First-principles data

half-Heusler MgCuSn by DFT (PBEsol) -> C$_{44}$ 39.75 GPa, polycrystalline Poisson's ratio ν (Hill average) 0.272, v$_L$ (polycrystal) 4.590 km s⁻¹, aggregate shear-wave velocity V$_S$ 2.571 km s⁻¹, Debye characteristic temperature from elastic data 316.8 K
w-InN, +1.5% biaxial strain in the (0001) plane by DFT (PBEsol) -> C$_{44}$ 50.85 GPa, energy difference ΔE with respect to the unstrained lattice 4.959 meV per atom, mean in-plane stress (negative in compression) 3.628 GPa, polycrystalline Poisson's ratio ν (Hill average) 0.309, v$_L$ (polycrystal) 5.375 km s⁻¹, aggregate shear-wave velocity V$_S$ 2.825 km s⁻¹ [experimental value: InN (P63mc): C44 55 GPa (film, grazing-incidence inelastic x-ray scattering)]